First-principles data

B3LYP gives sodium trititanate [P2_1/m] (based on the r2SCAN crystal structure) a calculated VBM–CBM gap of 5.1 eV. When it is measured, the optical gap is 3.7 eV (pristine, undoped, UV-vis diffuse reflectance).

HISS gives vacancy-ordered double perovskite cesium tellurium bromide [Fm-3m] (using the r2SCAN-rVV10 relaxed structure) a calculated VBM–CBM gap of 2.7 eV. As measured, it has an optical gap of 2.2 eV (optical).

LC-ωPBE predicts that wurtzite zinc sulfide [P6_3mc] (based on the r2SCAN crystal structure) has a calculated VBM–CBM gap of 8.3 eV. Experiment gives it a band gap of 3.91 eV (2H, 2 K, gap at Gamma).

r2SCANh predicts that sodium hexafluoroaluminate [P2_1/c] has a calculated VBM–CBM gap of 9.1 eV.

DD-RSH-CAM with spin-orbit coupling predicts that Hg3AsS4Br [P6_3mc] (based on the r2SCAN crystal structure) has a calculated VBM–CBM gap of 2.7 eV. Experimentally, it has a band gap of 2.43 eV (optical absorption).

r2SCANh gives alpha-lithium iridate a calculated VBM–CBM gap of 1.4 eV. Experiment gives Li2IrO3 (C2/m) a band gap of 0.34 eV (optical conductivity onset).

PBE+D3 predicts that BiTaO4 [Pnna] has a calculated VBM–CBM gap of 3.1 eV. When BiTaO4 (P-1) is measured, the band gap is 3.06 eV (powder, UV-vis diffuse reflectance).

r2SCANh predicts that chalcopyrite copper gallium diselenide (based on the r2SCAN crystal structure) has a calculated VBM–CBM gap of 1.2 eV. When CuGaSe2 (I-42d) is measured, the band gap is 1.7 eV (chalcopyrite, direct).